First-principles data

Formula & Symmetry & Case & Method & Remark & Result & experiment \\
\hline
Ca5Ag5Zn2 & C2/m, No. 12 & - & DFT-r2SCAN & - & daylight through a 10 nm film 43 %; width of hyperbolic range 0.00 eV; mean interband ε2 from 800 to 2500 nm 38 & - \\
BaMo6S8 & R-3 & - & DFT-r2SCAN & - & field gradient Vzz (Ba) -9.80 ×10²¹ V/m²; field gradient's asymmetry (Ba) 0.00; quadrupole coupling size (Ba) 55.9 MHz; highest NQR line (Ba) 28.0 MHz; field gradient Vzz (Mo) -2.47 ×10²¹ V/m²; field gradient's asymmetry (Mo) 0.41 & - \\
Rb2CdHf3O8 & R3m & - & r2SCAN shifted to the HSE06 gap & - & onset of direct absorption at 1 per μm 5.15 eV; calculated onset above band gap 0.36 eV; onset of direct absorption at 10 per μm 5.90 eV; direct absorption at 589 nm 0.00 per μm; efficiency of an ideal solar cell 0.5 μm thick by direct absorption 0.0 % & - \\
Tl4Ca3F10 & I4/mmm & - & DFT-HSE06 & - & calculated least direct gap 5.27 eV; calculated band gap with spin-orbit coupling 5.05 eV; calculated least direct gap with spin-orbit coupling 5.06 eV & - \\
Y4GaAl12 & Im-3m & - & DFT-r2SCAN & - & volume 19.5 Å³ per atom & - \\
PrMn7O12 & C2/m, No. 12 & - & r2SCAN+U & - & unscreened plasma energy of free electrons 2.25 eV; least unscreened plasma energy over polarisations 1.91 eV; sunlight absorbed by an opaque piece 70 %; daylight through a 10 nm film 81 %; mean interband ε2 from 800 to 2500 nm 10 & - \\
linnaeite (Co3S4) & - & - & DFT-r2SCAN & - & elastic constant (C11) 185 GPa; elastic constant (C12) 68.3 GPa; elastic constant (C44) 69.7 GPa & - \\
LaYTeS & R3m & - & r2SCAN+rVV10 & - & mean Bader charge (La) 1.47 e; mean Bader charge (Y) 1.64 e; mean Bader charge (Te) -1.34 e; mean Bader charge (S) -1.77 e & - \\
HfVB4 & Immm, No. 71 & - & DFT-r2SCAN & - & plasma frequency 5.11 eV; rms Fermi velocity 5.88 ×10⁵ m/s; resistivity times mean free path 11.7 ×10⁻¹⁶ Ω m²; lowest plasma frequency 4.69 eV; highest plasma frequency 5.34 eV; resistivity times mean free path along best axis 10.5 ×10⁻¹⁶ Ω m² & - \\
Mn3Rh4Ga & I4/mmm, No. 139 & - & DFT-r2SCAN & - & mean Bader charge (Mn) 0.84 e; mean Bader charge (Rh) -0.77 e; mean Bader charge (Ga) 0.54 e & - \\
MgMnTi2O6 & R3, No. 146 & - & DFT-HSE06 & - & sizes of the largest moments within atomic spheres (Mn) 4.16 μB & - \\
Ba2SrO3 & P-3m1, No. 164 & - & DFT-r2SCAN & - & bulk modulus 80 GPa & - \\
Y3In5S12 & P21/m, No. 11 & - & DFT-r2SCAN & - & energy above hull 11 meV/atom; cohesive energy 4.36 eV/atom; density 4.51 g/cm³ & - \\
KPbNpCl6 & P-31c, No. 163 & - & r2SCAN+rVV10 shifted to the HSE06 gap & - & refractive index at 589 nm (across c) 1.77; refractive index at 589 nm (along c) 1.71 & - \\
DyAl3 & P63/mmc & - & DFT-r2SCAN & metallic, and in good metals electrons carry most of the heat & electronic thermal conductivity by Wiedemann Franz at 300 K 57 W/(m K); bulk over shear modulus 1.19; longitudinal sound speed 5.70 km/s; transverse sound speed 3.59 km/s; mean sound speed 3.95 km/s; Debye temperature 440 K; minimum lattice thermal conductivity 1.0 W/(m K) & - \\
Zr2Mn5AlB2 & P4/mbm, No. 127 & - & DFT-r2SCAN & - & mean Bader basin volume (Zr) 13.2 Å³; mean Bader basin volume (Mn) 13.4 Å³; mean Bader basin volume (Al) 13.0 Å³; mean Bader basin volume (B) 10.7 Å³ & - \\
Zr6PdIn & I4/mmm, No. 139 & - & DFT-r2SCAN & - & states at the Fermi level per eV per atom of its element (Zr 4d) 0.73; states at the Fermi level per eV per atom of its element (Pd 4d) 0.11; states at the Fermi level per eV per atom of its element (In 5s) 0.016; states at the Fermi level per eV per atom of its element (In 5p) 0.40 & - \\
TlFeVS3 & P21/m, No. 11 & - & DFT-r2SCAN & - & volume 21.0 Å³ per atom & - \\
K2Nb3O5Cl7 & C2/c, No. 15 & - & DFT-r2SCAN & - & electrons per atom (filled shells, K 3p) 6.0; band centre from the valence band top (filled shells, K 3p) -11.40 eV; electrons per atom (filled shells, Nb 4d) 2.6; band centre from the valence band top (filled shells, Nb 4d) -3.28 eV; electrons per atom (filled shells, O 2p) 4.7; band centre from the valence band top (filled shells, O 2p) -2.54 eV & - \\
KCu2InF8 & I422, No. 97 & - & DFT-r2SCAN & - & nearest neighbours (Cu–F) 1.89 Å; nearest neighbours (In–F) 2.20 Å; nearest neighbours (K–F) 2.59 Å & - \\
Ba6Sc2W3O18 & R-3m, No. 166 & - & DFT-r2SCAN & - & nearest neighbours (W–O) 1.83 Å; nearest neighbours (Sc–O) 2.05 Å; nearest neighbours (Ba–O) 2.74 Å & - \\
LiMg2Ir & Fm-3m, No. 225 & - & DFT-r2SCAN & - & states at Fermi level with spin-orbit coupling 0.33 per eV per atom; cohesive energy with spin-orbit coupling 3.18 eV/atom & - \\
SrAlSb2 & C2/c, No. 15 & - & r2SCAN+rVV10 & - & distance to the next valence band 0.00 eV & - \\
C12H34Cl2N2O2 & P-1 & - & r2SCAN+rVV10 & - & electrons per atom (filled shells, C 2p) 3.1; band centre from the valence band top (filled shells, C 2p) -4.40 eV; electrons per atom (filled shells, H 1s) 0.6; band centre from the valence band top (filled shells, H 1s) -4.73 eV; electrons per atom (filled shells, O 2p) 5.0; band centre from the valence band top (filled shells, O 2p) -2.84 eV & - \\
K3Al2(AsO4)3 & Pna21, No. 33 & - & DFT-r2SCAN & - & volume 16.8 Å³ per atom & volume 16.60 Å³/atom (100 K, diffraction) \\
V2S & P4/nmm & - & r2SCAN+rVV10 & - & shear modulus 62.3 GPa; Young's modulus 149 GPa; Poisson ratio 0.19; density 5.20 g/cm³; hydrostatic bulk modulus 57.8 GPa; universal anisotropy index 3.7 & - \\
Nb2MoRu5B2 & P4/mbm, No. 127 & 99Ru Mössbauer spectrum & DFT-r2SCAN & - & mean isomer shift against Ru metal -0.08 mm/s & - \\
Ca5GaBr5 & C2/m, No. 12 & - & DFT-HSE06 & - & calculated least direct gap 1.15 eV; calculated band gap with spin-orbit coupling 1.09 eV & - \\
double perovskite Sr2AlTaO6 & Fm-3m & - & DFT-r2SCAN & - & highest NQR line (O) 0.392 MHz & - \\
LaHfAs2 & R-3m & - & DFT-r2SCAN & - & mean interband ε2 from 800 to 2500 nm 7.8 & - \\
Bi2Te3 & R-3c, No. 167 & - & r2SCAN+rVV10 & - & electrons per atom (filled shells, Bi 6s) 2.0; band centre from the valence band top (filled shells, Bi 6s) -10.89 eV; electrons per atom (filled shells, Bi 6p) 2.5; electrons per atom (filled shells, Te 5s) 1.9; band centre from the valence band top (filled shells, Te 5s) -10.65 eV; electrons per atom (filled shells, Te 5p) 4.4 & - \\
CaFeSbO5 & C2/c, No. 15 & - & r2SCAN+U & elastically unstable & elastic constant (C11) 134 GPa; elastic constant (C12) 73.6 GPa; elastic constant (C13) 58.1 GPa; elastic constant (C22) 251 GPa; elastic constant (C23) 83.5 GPa; elastic constant (C33) 211 GPa & - \\